DFT results

8H-zinc sulfide (space group No. 186), +0.5% equibiaxial strain in (10-10); PBEsol; volume: 19.3 Å³/atom; vs expt.: unstrained ZnS (8-layer polytype, P63mc): volume = 19.71 Å³/atom (diffraction)
zabuyelite (Li2CO3) (space group C2/c), -1.5% biaxial strain in the (100) plane; PBE; lowest optical phonon at the zone centre (negative if imaginary): 98.50 cm⁻¹; mean electronic relative permittivity: 2.408; long-wavelength refractive index (mean over directions): 1.552; vs expt.: unstrained Li2CO3 (monoclinic, C2/c): refractive index = 1.43 (at 589 nm, lower of two listed values)
tetragonal La$_2$CoO$_4$ (space group No. 139), -1% strain applied along the [100] axis; PET-OMat-S (machine-learned potential); energy relative to the unstrained cell: 0.674 meV/atom; uniaxial stress, positive in tension: -1.561 GPa
bcc titanium; r2SCAN; density of states within about 0.2 eV of the Fermi level: 2.226 states/eV per atom; mean Fermi velocity: 3.007 10⁵ m/s
cubic tin disulfide (space group No. 227); PBE+D3(BJ); hole mass (harmonic mean over directions): 0.735 m_e
monoclinic ordered Zr$_{0.5}$Ti$_{0.5}$Si$_{0.5}$Ge$_{0.5}$ (space group No. 6), +1.6% strain applied along the [010] axis; PBEsol; lattice constant a: 5.185 Å; lattice constant b: 3.784 Å; lattice constant c: 13.51 Å; density: 6.008 g/cm³; mean distance to the nearest neighbour: 2.571 Å; shortest distance from Ti to its first shell of neighbours: 2.574 Å
trigonal Al$_3$NPSb (space group No. 156), +3% strain applied along the [11-20] axis; TPSS; density of states within about 0.2 eV of the Fermi level: 0.237 states/eV per atom; energy relative to the unstrained cell: 3.715 meV/atom; uniaxial stress, positive in tension: 2.126 GPa
tetragonal lead titanate (space group No. 140); PET-OMAD-S (machine-learned potential); volume: 12.0 Å³/atom; vs expt.: PbTiO3 (P4mm): volume = 12.62 Å³/atom (298 K, diffraction)
Li4TiCO6 (space group C2); PBEsol; volume: 9.9 Å³/atom
orthorhombic VCoSi (space group No. 38), +1.5% equibiaxial strain in (001); PET-MAD-S 1.6 (machine-learned potential); energy relative to the unstrained cell: 6.926 meV/atom; mean in-plane stress, positive in tension: 6.229 GPa
InGaAl2SbAs3 (space group Pm), at 2 GPa; PBEsol; lattice constant a: 7.159 Å; lattice constant b: 4.114 Å; lattice constant c: 7.158 Å; density: 4.884 g/cm³; mean distance to the nearest neighbour: 2.499 Å; shortest distance from Al to its first shell of neighbours: 2.466 Å
monoclinic InAlO$_3$ (space group No. 8); GW (G₀W₀@PBE); computed band gap: 3.59 eV
orthorhombic Hf$_3$Nb$_5$N$_8$ (space group No. 42); PBEsol; volume: 10.7 Å³/atom
monoclinic barium hexafluorosilicate (space group No. 10); PET-MAD-S 1.6 (machine-learned potential) (remark: without LO-TO splitting); highest zone-center phonon frequency: 936 cm-1
rhombohedral Co$_3$NiAl$_4$ (space group No. 146); PBE; formation energy: -0.48 eV/atom
orthorhombic YScIn$_2$N$_4$ (space group No. 47); PBEsol; lattice constant a: 3.285 Å; lattice constant b: 4.705 Å; lattice constant c: 6.585 Å; density: 6.846 g/cm³; mean distance to the nearest neighbour: 2.299 Å; shortest distance from N to its first shell of neighbours: 2.262 Å
orthorhombic ordered W$_{0.25}$Mo$_{0.75}$Te$_2$ (space group No. 44), pressurized to 6 GPa; r²SCAN+rVV10; longest distance from W to its first shell of neighbours: 2.698 Å; change in volume: -10.32 %
monoclinic GaB$_5$N$_4$P$_2$ (space group No. 8), pressurized to 2 GPa; HSE06@PBE; computed smallest direct gap: 2.405 eV
BaSrTi2O6 (space group Pm), +3% uniaxial strain along [100]; HSE06; computed smallest direct gap: 3.963 eV; vs expt.: BaSrTi2O6 (alloy, Pm-3m): smallest direct gap = 3.96 eV (film, optical transmittance)
GaBP2 (space group P-4m2); PET-OMAD-S (machine-learned potential); volume: 15.4 Å³/atom
hexagonal Mo$_2$WN$_3$ (space group No. 187); PET-OMat-S (machine-learned potential); elastic constant C44: 90.69 GPa; Poisson's ratio (Hill average): 0.334; longitudinal speed of sound in a polycrystal: 6.815 km/s; transverse speed of sound in a polycrystal: 3.406 km/s; elastic Debye temperature: 523.8 K
rhombohedral ZnMnSe$_2$ (space group No. 160), in the CdMnSe$_2$ lattice; PW91 (remark: doubtful: the gap is so narrow that the bands may be crossed or inverted); computed band gap: 0.09 eV
FeCo2PdNi4 (space group P-4m2); EAM (force field); shear modulus (Hill average): 61.84 GPa; Young's modulus (Hill average): 164.5 GPa; elastic constant C11: 205.7 GPa; elastic constant C12: 136.1 GPa; elastic constant C13: 142.6 GPa; elastic constant C33: 196.6 GPa
GaAl2 (space group I4/mmm); PBEsol; density of states within about 0.2 eV of the Fermi level: 0.400 states/eV per atom